Simulation summary

Compound, Symmetry, System, Functional, Remark, Result, measured
Hf2SO, P-6m2, -, HSE06 hybrid DFT, "doubtful: the step to a band edge, which was taken from another method's bands, may not hold here", calculated band gap 0.00 eV, -
MoSTe, -, "2D slab, bilayer, parallel stacking, Te above a hollow site", HSE06 hybrid DFT, doubtful, electron affinity 5.82 eV, -
GaSe, -, "sheet, two layers, turned 180°, Se over Se", HSE06@PBE, -, electron affinity 3.62 eV, -
Pt2SeSTe2, P3m1, 2/2 SL, DFT (PBE), doubtful: it includes the strain energy of another functional's geometry, formation energy -0.29 eV/atom, -
InGa2AlP4, Pm, -, PET-OMAD-S (machine-learned potential), -, volume 21.5 Å³/atom, -
MgGeP2, I-42d, -, GLLB-SC, -, hole mass (harmonic mean over directions) 0.326 m_e, -
FeBr2 (iron(II) bromide), -, 2D slab, DFT (PBE), doubtful: it includes the strain energy of another functional's geometry, formation energy -0.53 eV/atom, -
Al2PAs, P-4m2, -, GLLB-SC, -, hole mass (harmonic mean over directions) 0.335 m_e, -
InGaAl2P4, Pm, 1/1 SL, DFT (PBEsol), -, mean distance from Ga to its 4 nearest neighbours 2.388 Å; mean distance from In to its 4 nearest neighbours 2.508 Å, -
InGaS2, -, "2D slab, bilayer, one layer rotated by 180°, S at the hollow site", BLYP+D3, doubtful, electron affinity 4.44 eV, -
ZrWN2, P-6m2, -, WC, -, density of states within about 0.4 eV of the Fermi level 0.405 states/eV per atom, -
Mn2NiCuBiSb, P-4m2, 2/2 SL, DFT (PBEsol), -, volume 17.9 Å³/atom, -
InAlPAs, Pm, -, DFT (PBE), -, hole mass (harmonic mean over directions) 0.161 m_e, -
Ga2TeSe, -, "sheet, two layers, turned 180°, Se over Ga", PBE+D3, doubtful, ionization potential 4.69 eV, -
SnGe3S2Se2, Pm, -, r²SCAN+rVV10, doubtful: it includes the strain energy of another functional's geometry, formation energy -0.32 eV/atom, -
HgZnSeTe, R3m, -, r2SCAN meta-GGA, doubtful: it includes the strain energy of another functional's geometry, formation energy -0.44 eV/atom, -
HfZrS2SeTe, Pm, 2/2 SL, rev-vdW-DF2, -, density of states within about 0.4 eV of the Fermi level 0.204 states/eV per atom, -
MnFePtNi, P4mm, -, DFT (PBEsol), -, formation energy -0.07 eV/atom, -
AgAu, P4/mmm, 3/3 SL, DFT (PBEsol), "doubtful: the k-mesh, or the interpolation on it, may be too coarse", density of states within about 0.4 eV of the Fermi level 0.287 states/eV per atom, -
YLuO3, P-3m1, 2/2 SL, MACE-MPA-0 (machine-learned potential), -, shear modulus (Hill average) 53.37 GPa; Young's modulus (Hill average) 143.8 GPa; elastic constant C11 265.1 GPa; elastic constant C12 147.5 GPa; elastic constant C13 107.6 GPa; elastic constant C33 192.3 GPa, -
PdPtGeSi, Pm, 2 + 2 superlattice, r2SCAN meta-GGA, -, formation energy -0.52 eV/atom, -
InSbTe3, -, "2D slab, 180°-twisted bilayer with Te directly above non-interfacial Te", PBEsol+D3(BJ), doubtful, work function 4.64 eV, -
Cd2AsI, -, 2D slab, revPBE+D3(BJ)+SOC, -, electron affinity 3.66 eV, -
WSSe, -, "2D slab, bilayer, parallel stacking, Se above a hollow site", LDA+SOC, doubtful, electron affinity 4.90 eV, -
Mg4ZnCdAs4, P-4m2, 2/2 SL, PET-OMat-S (machine-learned potential), -, volume 21.1 Å³/atom, -
WO3, Pm-3m, -, revPBE, -, formation energy -2.09 eV/atom, formation enthalpy = -843 kJ/mol (ReO3 type)
TaSb2, C2/m, -, DFT (PBEsol), -, formation energy -0.20 eV/atom, -
WSeTe, -, "sheet, two layers, parallel, Te over a hollow", HSE06 hybrid DFT, -, calculated band gap 1.34 eV, -
SiS2-type beryllium bromide, -, -, DFT-LDA, -, volume 24.4 Å³/atom, volume = 26.77 Å³/atom (diffraction)
PtS2, -, sheet, HSE06 hybrid DFT, -, electron affinity 4.35 eV, -
NbSe2 (niobium diselenide), -, "2D slab, 180°-twisted bilayer, Se-on-Nb stacking", r2SCAN meta-GGA, -, work function 5.69 eV, -
2H-barium manganite, P63/mmc, -, WC, not the ground state, magnetic moment 0.60 μB/atom, -